Simulation summary

We ran r2SCAN on Mo2N4Sc in #58 and found that its formation energy from the elements is -1.0 eV atom⁻¹.
We ran r2SCAN on Ga2MgN2 in #194 and found that its formation energy from the elements is -0.7 eV atom⁻¹.
We ran r2SCAN+U on alpha-Cs2MoO4 in Pnma and found that its formation energy from the elements is -2.2 eV atom⁻¹. Measurements on it find a formation enthalpy of -1515 kJ/mol (powder, 298.15 K, solution calorimetry in CsOH solution).
When NaMg6Hf11Cd3ZnB30 in P31m is calculated with r2SCAN, the formation energy from the elements is -0.7 eV atom⁻¹.
We ran r2SCAN+rVV10 on KP4YZn4 in #164 and found that its formation energy from the elements is -0.7 eV atom⁻¹.
We ran r2SCAN+rVV10 on GeHg4Te5 in #4 and found that its formation energy from the elements is -0.1 eV atom⁻¹.
When Cu31O48Y in #146 is calculated with r2SCAN+U, the formation energy from the elements is -0.6 eV atom⁻¹.
We ran r2SCAN on N8Zr7 in #166 and found that its formation energy from the elements is -1.8 eV atom⁻¹.
When Pd2Se4U in #88 is calculated with r2SCAN, the formation energy from the elements is -0.9 eV atom⁻¹.
When AuPdY in #107 is calculated with r2SCAN, the formation energy from the elements is -0.9 eV atom⁻¹.
When AcO in R-3m is calculated with r2SCAN+rVV10, the formation energy from the elements is -2.9 eV atom⁻¹.
We ran r2SCAN on N17V16 in #187 and found that its formation energy from the elements is -1.3 eV atom⁻¹.